Heusler Co2MnSi (Fm-3m), Sn substituting for Si, 1 in 8 by DFT (r2SCAN) (remark: doubtful: the average over energy may be far from the value at the Fermi level itself, and can even change the other way) → spin polarisation of the electronic states near the Fermi level 87.00 %
HfCo2 (Fd-3m, no. 227), neutral hafnium vacancy (V_Hf), 24 atoms per supercell by DFT-PBEsol (remark: doubtful) → spin polarisation of the electronic states near the Fermi level -31.73 %, cell spin magnetic moment 11.07 Bohr magnetons, largest on-site spin moment 1.085 Bohr magnetons
NiIrGe (P4/nmm, no. 129), cobalt at the nickel position (Co_Ni), dopant: Co, 25% by r2SCAN+rVV10 → spin polarisation of the electronic states near the Fermi level -27.13 %, cell spin magnetic moment 3.058 Bohr magnetons, largest on-site spin moment 1.655 Bohr magnetons
CoAgCu2 (P-6m2, no. 187), (11-20) facet, 5.2 Å thick by DFT (r2SCAN) (remark: doubtful) → spin polarisation of the electronic states near the Fermi level -5.21 %
HfFeGe (P-62m, no. 189), (10-10) facet, 11.2 Å thick by DFT-PBEsol (remark: doubtful) → spin polarisation of the electronic states near the Fermi level -10.86 %
Fe5Co3 (Im-3m, no. 229), nickel at the cobalt position (Ni_Co), 1 of 12 replaced by DFT-PBEsol → spin polarisation of the electronic states near the Fermi level -43.69 %, cell spin magnetic moment 72.5 Bohr magnetons, largest on-site spin moment 2.698 Bohr magnetons
NiAs-type CrSb, (10-10) facet, 10.4 Å thick by DFT-PBE (remark: doubtful: a reported test of magnetic order or of stability may not show what is said of it) → spin polarisation of the electronic states near the Fermi level 45.71 %
CoAl (P-6m2), (11-20) surface, 5.4 Å film by DFT (LDA) (remark: doubtful) → spin polarisation of the electronic states near the Fermi level -40.59 %
Fe2Co2PtNi (P4/mmm, no. 123), (110) facet, 4.1 Å thick by DFT-PBE (remark: doubtful) → spin polarisation of the electronic states near the Fermi level -49.98 %
post-perovskite CaIrO3 by DFT (LDA) (remark: doubtful) → spin polarisation of the electronic states near the Fermi level -0.25 %, largest on-site spin moment 0.010 Bohr magnetons
CsGaRe2O6 (P4/mmm), N substituting for O (4-fold site), 8.33% N by DFT-PBEsol (remark: doubtful) → spin polarisation of the electronic states near the Fermi level -13.51 %, cell spin magnetic moment 1.154 Bohr magnetons, largest on-site spin moment 0.316 Bohr magnetons
half-Heusler NiMnSb (F-43m) by AM05 (remark: doubtful: the average over energy may be far from the value at the Fermi level itself, and can even change the other way) → spin polarisation of the electronic states near the Fermi level 63.72 %
NiFe (R-3m, no. 166), (10-10) facet, 4.3 Å thick by DFT-PBEsol → spin polarisation of the electronic states near the Fermi level -69.80 %, largest on-site spin moment 2.824 Bohr magnetons
full-Heusler TiCo2Sn, nickel at the cobalt position (Ni_Co), dopant: Ni, 25% by PW91 (remark: doubtful: the average over energy may be far from the value at the Fermi level itself, and can even change the other way) → spin polarisation of the electronic states near the Fermi level -11.91 %
awaruite (Ni3Fe), neutral nickel vacancy (V_Ni), 32 atoms per supercell by DFT (LDA) → spin polarisation of the electronic states near the Fermi level -49.12 %, cell spin magnetic moment 36.07 Bohr magnetons, largest on-site spin moment 2.750 Bohr magnetons
MnNiP (P-62m), Cu substituting for Ni, 11.1% Cu by DFT (LDA) (remark: doubtful: the average over energy may be far from the value at the Fermi level itself, and can even change the other way) → spin polarisation of the electronic states near the Fermi level -42.85 %
Pt3Au2Cu, (100) film, about 9 Å thick (on the ordered crystal's own axes), with Ni for the outermost Au by revPBE → spin polarisation of the electronic states near the Fermi level -46.67 %, largest on-site spin moment 0.948 Bohr magnetons
Co2FeAl (Fm-3m, no. 225), manganese at the iron position (Mn_Fe), 1 of 8 replaced by DFT-PBE (remark: doubtful: the average over energy may be far from the value at the Fermi level itself, and can even change the other way) → spin polarisation of the electronic states near the Fermi level 15.54 %
hcp Co (P63/mmc) by DFT-PBEsol → spin polarisation of the electronic states near the Fermi level -46.92 %, largest on-site spin moment 1.580 Bohr magnetons [lab value: ordered moment = 1.71 μB (powder, for Co)]